[hybrid DFT (HSE06)] KLi₂PS₄ (space group I4̄2m, no. 121), cell parameters taken from KLi₂AsS₄: computed minimum direct energy gap = 3.673 eV
[hybrid DFT (HSE06)] AgAsIn₂S₂ (space group I4̄m2, no. 119), under 4 GPa: computed minimum direct energy gap = 0.926 eV
[HISS+SOC] stannite Cu₂SiTe₄Zn, under biaxial strain of +2.4% in the (100) plane, other dimensions fixed: computed minimum direct energy gap = 1.172 eV, E(ε) − E(0) = 11.08 meV atom⁻¹, average in-plane stress (σxx + σyy)/2 (tensile > 0) = 2.628 GPa; vs experimental value: unstrained Cu2SiTe4Zn (stannite, I-42m): band gap 1.47 eV (300 K, direct)
[PBE0] AlN (space group F4̄3m, no. 216), under 16 GPa: computed minimum direct energy gap = 7.227 eV; vs experimental value: AlN (F-43m): smallest direct gap 5.93 eV (film, spectroscopic ellipsometry)